| formula | space group | system | functional | remark | result | observed |
|---|---|---|---|---|---|---|
| monoclinic magnesium orthostannate | No. 12 | - | CAM-B3LYP | - | theoretical lowest direct bandgap 7.702 eV; median optical transition energy E_med 15.00 eV | - |
| YLuO3 | Pnma | -1.5% biaxial strain in the (100) plane | DFT (PBEsol) | - | average volume per atom 13.0 Å3/atom | - |
| triclinic Cd2HgSnTe4 | No. 1 | - | PET-OMat-S (machine-learned potential) | - | formation energy from the elements -0.29 eV atom⁻¹ | - |
| tetragonal EuAgSF | No. 129 | - | MGGAC | doubtful: the average over energy may be far from the value at the Fermi level itself, and can even change the other way | DOS within ~0.2 eV of EF 1.303 states/eV per atom | - |
| trigonal Ba2CoZnO2S2 | No. 156 | - | LAK | - | magnetic moment per atom 0.38 μB/atom | - |
| rhombohedral Tl4MnSnF12 | No. 166 | -1% equibiaxial strain in (0001) | DFT (r2SCAN) | - | electron effective mass 4.49 mₑ | - |
| γ′-trinickel aluminide | - | uniaxially strained by -1.6% along [111] | EAM (force field) | - | strain energy 2.860 meV atom⁻¹; uniaxial stress (tension positive) -5.209 GPa | - |
| hexagonal molybdenum monophosphide | No. 194 | -2% equibiaxial strain in (0001) | DFT-LDA | - | average volume per atom 13.6 Å3/atom | unstrained MoP (P-6m2): volume = 14.35 Å³/atom (diffraction) |
| rhombohedral FeCu2Al4 | No. 166 | 100% unlike-species pairs, R-3m ordering | DFT (PBEsol) | doubtful: the average over energy may be far from the value at the Fermi level itself, and can even change the other way | DOS within ~0.4 eV of EF 0.390 states/eV per atom | - |
| orthorhombic ScIn3AlN5 | No. 44 | +2% equibiaxial strain in (001) | DFT (PBEsol) | - | average volume per atom 14.2 Å3/atom | - |
| Sc2Y2GaN5 | R-3m | - | PET-OMAD-S (machine-learned potential) | - | average volume per atom 12.0 Å3/atom | - |
| tetragonal NbPt2Ni | No. 139 | keeping the HfPt2Ni lattice | DFT (r2SCAN) | - | theoretical Eg 0.00 eV | - |
| Cd2Zr3O8 | C2/m | +1.5% biaxial strain in the (010) plane, other dimensions held | DFT (PBEsol) | - | electron effective mass 0.47 mₑ | - |
| rhombohedral NaBi2TaO6 | No. 146 | 50% unlike-species pairs, R3 ordering | MACE-MPA-0 (machine-learned potential) | - | formation energy from the elements -2.04 eV atom⁻¹ | - |
| orthorhombic BaSrPdAg3Ga4 | No. 24 | uniaxially strained by +3% along [001] | DFT (r2SCAN) | - | longest Pd–neighbour distance in the first coordination sphere 2.587 angstrom; avg. transverse strain εT -1.269 % | - |
| hexagonal ordered Ta0.5Nb0.5Ir3 | No. 187 | +3% equibiaxial strain in (0001) | TM | - | theoretical Eg 0.00 eV | - |